Computed values

Compound	Space group	System	experiment	Functional	Remark	Result
Rb2MnGeS4	I-42m, No. 121	-	-	DFT-r2SCAN	-	magnetization M 0.00 Bohr magnetons per atom
MgMo2Se4	Fd-3m, No. 227	-	-	DFT (LDA)	not the ground state	electronic density of states near the Fermi level (within about 0.4 eV) 0.582 states/eV per atom; spin polarization around the Fermi energy 18.94 %; highest spin magnetic moment among all atomic sites 2.300 μB
W2IrPt	Pmmm, No. 47	-	-	r2SCAN+rVV10	-	ΔH_f -0.25 eV atom⁻¹
Cu2OSe	I-42d, No. 122	-	-	DFT-r2SCAN	-	electronic density of states near the Fermi level (within about 0.2 eV) 0.890 states/eV per atom
Y3SnSb4	Pm-3m, No. 221	-	-	r2SCAN+rVV10	doubtful: it includes the strain energy of another functional's geometry	E_mix (ref. SnSb and YSb, both Fm-3m) 72.03 meV/atom
CsKPdGe2	P-6m2, No. 187	-	-	TM	doubtful	direction-averaged hole mass m_h (harmonic mean) 0.466 m₀
La2Sn2S3OCl2	Pm, No. 6	on the lattice of La2Pb2S3OCl2	-	DFT-PBEsol	-	static ε_r 11.7
Rb2Zn2OSe2	C2/m, No. 12	-1% uniaxial strain along [100]	-	PET-OMat-S+D3(BJ) (machine-learned potential)	-	cell volume per atom 23.6 Å^3/atom
ordered YSb0.2P0.8	Immm, No. 71	-	-	OFR2	-	electronic density of states near the Fermi level (within about 0.2 eV) 0.112 states/eV per atom
Pt2CdGa	P4/mmm, No. 123	-	-	DFT-PBEsol	-	bulk elastic modulus 179 GPa
MgSc2O	R-3m, No. 166	-	-	optB86b-vdW	-	electronic density of states near the Fermi level (within about 0.2 eV) 0.632 states/eV per atom; average band velocity magnitude at E_F 2.591 10⁵ m/s
CaBrF	F-43m	-	-	DFT-HSE06	doubtful: it includes the strain energy of another functional's geometry	E_mix (ref. CaF2 and CaBr2, both Fm-3m) 329.1 meV/atom
YMg3	P63/mmc	on the lattice of YAl3	-	MS0	-	electronic density of states near the Fermi level (within about 0.2 eV) 0.557 states/eV per atom
C3H12GaN	R3m, No. 160	-	volume = 9.78 Å³/atom (150 K, diffraction)	vdW-DF2	-	cell volume per atom 9.7 Å^3/atom
V5Fe	Cmmm	-	-	SCAN	-	electronic density of states near the Fermi level (within about 0.2 eV) 0.929 states/eV per atom
SrAu2Cd	R-3m, No. 166	-	-	DFT-HSE06	without LO-TO splitting	ω_max(Γ) 139 cm^-1
ZnInGa	P4/nmm, No. 129	-	-	PET-OMAD-S (machine-learned potential)	-	polycrystalline shear modulus in the Voigt-Reuss-Hill approximation 17.26 GPa; aggregate Young's modulus Y (VRH) 46.74 GPa; C11 84.16 GPa; C12 31.28 GPa; C13 40.30 GPa; C33 88.78 GPa
CuFePtNi3	P4mm	-	-	MACE-MPA-0 (machine-learned potential)	-	highest Γ-point phonon frequency of the simulation cell 251.6 cm^-1
SrTl2O2	R-3m, No. 166	on the lattice of CaTl2O2	-	DFT (LDA)	-	theoretical smallest direct gap 1.680 eV
BeO	F-43m	-1% biaxial strain in the (110) plane	unstrained BeO (wurtzite, P63mc): band gap = 10.59 eV	DFT-HSE06	-	theoretical smallest direct gap 9.629 eV
Pb3SnS3Se	R3m	-	-	PET-OMAD-S (machine-learned potential)	without LO-TO splitting	ω_max(Γ) 217 cm^-1
Ba3FeBi2O9	P-3m1, No. 164	+4.5% shear strain between [11-20] and [1-100]	-	DFT-HSE06	-	magnetization M 0.31 Bohr magnetons per atom
Se2O	C2, No. 5	-	-	rVV10	doubtful: it relaxed to a cell whose proportions differ from the given one's by over 8%	min. optical phonon freq. at Γ (imag. as negative) 115.0 cm^-1
Si3C	Pmn2_1, No. 31	-1.5% biaxial strain in the (100) plane, other dimensions held	-	DFT-HSE06	-	electronic density of states near the Fermi level (within about 0.2 eV) 0.041 states/eV per atom
Lu2PtAl3	R-3m, No. 166	-	-	DFT-r2SCAN	-	intrinsic resistivity at 300 K 20.8 μΩ-cm
MgCd5Te6	R3, No. 146	-	-	DFT-PBEsol	without LO-TO splitting	ω_max(Γ) 241 cm^-1
Al2BP2As	I-4m2, No. 119	+2% uniaxial strain along [100]	-	M08-SO	-	theoretical smallest direct gap 3.719 eV
BiMoN3	Pmc2_1, No. 26	on the lattice of YMoN3	-	DFT-PBEsol	-	min. optical phonon freq. at Γ (imag. as negative) 50.78 cm^-1
AgBiF4	P4/mmm, No. 123	-	-	DFT-r2SCAN	-	cell volume per atom 15.2 Å^3/atom
ordered Hf0.5Zr0.5O2	Cmmm, No. 65	at 6 GPa	-	revM06	-	theoretical smallest direct gap 7.502 eV
Sc2Co2MnRuGe4	C222, No. 21	-	-	DFT-PBEsol	not the ground state	magnetization M 0.20 Bohr magnetons per atom
Mo2WH3	Cmcm, No. 63	-	-	MACE-MPA-0 (machine-learned potential)	-	bulk elastic modulus 310 GPa